We ran PBE on hexagonal BaVSe$_3$ (under biaxial strain of +1.5% in the (0001) plane) and found that its cell volume per atom is 26 Å³ per atom. As measured, unstrained BaVSe3 (P63/mmc) has a volume of 24.87 Å³/atom (diffraction).